Simulation summary

| Compound | Symmetry | Case | Functional | Remark | Result | measured |
|---|---|---|---|---|---|---|
| tetragonal CdAs$_{2}$ | No. 98 | - | PBE | doubtful: the gap is so narrow that the bands may be crossed or inverted | theoretical band gap 0.10 eV | band gap = 1.0 eV (approximate value, crystalline) |
| beta-Sn | I41/amd | +1.6% biaxial strain in the (001) plane | PET-OMAD-S (machine-learned potential) | - | volume 27.4 Å^3/atom | unstrained Sn (I41/amd): volume = 27.05 Å³/atom (diffraction) |
| rhombohedral K$_{4}$ZnAsP | No. 160 | - | PBE | - | average electron effective mass 0.25 m0 | - |
| KLaTe2 | R-3m | - | LDA | - | theoretical band gap 1.52 eV | - |
| trigonal SrAs$_{2}$O$_{6}$ | No. 162 | - | PET-OMAD-S (machine-learned potential) | - | volume 12.7 Å^3/atom | - |
| tetragonal HfTiO$_{4}$ | No. 141 | - | PBEsol | without LO-TO splitting | highest-frequency Γ mode without LO–TO splitting 915 1/cm | - |
| 1T-SnS$_{2}$ | - | -3% equibiaxial strain in (0001), other strain components zero | LDA (VWN) | - | hole conductivity effective mass (directional harmonic mean) 0.494 m0 | - |
| L12 Ni$_{3}$Sn | No. 221 | - | WC | - | N(E) within ~0.2 eV of E$_{F}$ 0.690 states/eV per atom; ⟨v$_{F}$⟩ 1.487 10⁵ m/s | - |
| trigonal BeSnS$_{2}$ | No. 156 | - | PET-MAD-S 1.6 (machine-learned potential) | without LO-TO splitting | highest-frequency Γ mode without LO–TO splitting 616 1/cm | - |
| trigonal GeSi$_{3}$ | No. 156 | +1.6% biaxial strain parallel to (0001) | PBEsol | doubtful | κ$_{ph}$ ∥ c at 300 K 37.34 W/m·K | Si0.75Ge0.25 (alloy, amorphous): thermal conductivity = 0.76 W/(m K) (298 K, sputtered film, out-of-plane) |
| RuCoGa2 | P4/mmm | - | PBEsol | - | mass density 9.980 g/cm3; nearest-neighbor distance averaged over all atoms 2.512 Å; a-axis lattice constant 2.931 Å; cell parameter along the c axis 5.801 Å; avg. NN distance at the Ga site (14 neighbors) 2.697 Å | - |
| trigonal TaRuCN | No. 156 | - | PBEsol | doubtful | e-ph resistivity at 300 K (I ∥ ab) 78.69 micro-ohm cm; phonon-limited resistivity along the c axis at 300 K 135.9 micro-ohm cm; EPC constant λ 1.588; electron mean free path (EMFP) at 300 K 1.374 nm | - |
| lonsdaleite Ge | - | P = 6 GPa | PBEsol | - | theoretical band gap 0.00 eV | - |
| A15 Nb$_{3}$Sn | No. 223 | - | PET-MAD-S 1.6 (machine-learned potential) | - | volume 18.8 Å^3/atom | volume = 18.64 Å³/atom (diffraction) |
| trigonal TaAl | No. 164 | - | PBEsol | - | N(E) within ~0.2 eV of E$_{F}$ 0.604 states/eV per atom; ⟨v$_{F}$⟩ 4.212 10⁵ m/s | - |
| cubic ScAuSi | No. 216 | - | PBEsol | - | mass density 7.832 g/cm3; nearest-neighbor distance averaged over all atoms 2.649 Å; a-axis lattice constant 6.118 Å; avg. NN distance at the Si site (4 neighbors) 2.649 Å | - |
| cubic Au$_{4}$BiPb | No. 216 | - | SevenNet-0 (machine-learned potential) | - | highest Γ-point phonon frequency of the simulation cell 159.0 1/cm; ΔH$_{mix}$ relative to Au$_{2}$Pb (Fd$\bar{3}$m) and Au$_{2}$Bi (Fd$\bar{3}$m) -0.015 meV per atom | - |
| YPt2 | Fd-3m | - | LDA | - | N(E) within ~0.2 eV of E$_{F}$ 0.532 states/eV per atom | - |
| CaZn2P2 | P-3m1 | - | BLYP | - | average electron effective mass 0.21 m0 | - |
| MgCu2-type ZrW$_{2}$ | - | +1% equibiaxial strain in (110), other strain components zero | PBEsol | - | N(E) within ~0.2 eV of E$_{F}$ 0.467 states/eV per atom; direction-averaged Drude plasma frequency 4.579 eV; ρ$_{0λ}$ averaged over transport directions 14.70 10⁻¹⁶ Ω m²; energy relative to the unstrained structure 5.685 meV per atom; average in-plane normal stress (+ tensile, − compressive) 4.904 GPa | - |
| hexagonal LaZn$_{5}$ | No. 191 | - | LAK | doubtful: it includes the strain energy of another functional's geometry | ΔH$_{f}$ -0.32 eV atom⁻¹ | formation enthalpy = -188.4 kJ/mol (powder, 298 K, solution calorimetry in liquid tin) |
| L12 Ag3Mg | Pm-3m | - | PBEsol | doubtful | N(E) within ~0.2 eV of E$_{F}$ 0.279 states/eV per atom | - |
| HfGeO4 | I41md | - | PBEsol | - | ΔH$_{f}$ -2.63 eV atom⁻¹ | - |
| rock-salt SnP | Fm-3m | - | r2SCAN | - | theoretical band gap 0.00 eV | - |